Simulation summary

rhombohedral SnP3 (R-3m), under uniaxial strain of +3% in the [0001] direction
functional: GGA-PBE
volume per atom: 22.0 Å³/atom
expt.: unstrained SnP3 (R-3m): volume = 20.65 Å³/atom (diffraction)

trigonal CdHgSSe (P3m1)
functional: GGA-PBE
volume per atom: 28.4 Å³/atom

TiSi (Cmmm), +3% biaxial strain in the (010) plane
functional: RPBE
volume per atom: 15.0 Å³/atom

rhombohedral SnC3Si (R3m)
functional: LDA
volume per atom: 11.5 Å³/atom